Computed values

Task: estimate the LDA (VWN) result for HfTi4Se10 (space group P-3m1) (at 4.5 GPa).
Answer: density of states within about 0.4 eV of the Fermi level 0.317 states/eV per atom

Task: estimate the rev-vdW-DF2 result for Sn3Pb3C4Ge2 (space group P3m1) (at 3 GPa).
Answer: density of states within about 0.4 eV of the Fermi level 0.205 states/eV per atom

When Fe6ZrGe6 (P6/mmm) is measured, the ordered moment is 1.96 μB (for Fe, 2 K, powder neutron diffraction).
Q: What does PBE give for Fe6ZrGe6 (space group P6/mmm)?
A: The density of states within about 0.4 eV of the Fermi level is 0.856 states/eV per atom, the spin polarisation near the Fermi level is -20.35 % and the largest spin moment on one atom is 1.941 μB.

Q: What does LDA give for V2MnCrO7 (space group C2)?
A: The density of states within about 0.4 eV of the Fermi level is 0.289 states/eV per atom, the spin polarisation near the Fermi level is 65.49 % and the largest spin moment on one atom is 4.127 μB.

Task: estimate the LDA result for Ni12PdFeMn2 (space group Pmmm).
Answer: density of states within about 0.4 eV of the Fermi level 1.217 states/eV per atom, spin polarisation near the Fermi level -19.04 % and largest spin moment on one atom 2.900 μB

Task: estimate the LDA result for Ni9PtFe2 (space group P4/mmm) (-2% [100] uniaxial strain).
Answer: density of states within about 0.4 eV of the Fermi level 1.137 states/eV per atom, spin polarisation near the Fermi level -50.45 % and largest spin moment on one atom 2.768 μB

Task: estimate the PBEsol result for Y4MnFe3Si4 (space group P-4m2).
Answer: density of states within about 0.4 eV of the Fermi level 0.962 states/eV per atom, spin polarisation near the Fermi level -18.66 % and largest spin moment on one atom 2.000 μB

Task: estimate the PBEsol result for Ni3PtSi4 (space group Pm) (under biaxial strain of -1.6% in the (001) plane).
Answer: density of states within about 0.4 eV of the Fermi level 0.290 states/eV per atom, energy relative to the unstrained cell 6.482 meV/atom and mean in-plane stress, positive in tension -5.046 GPa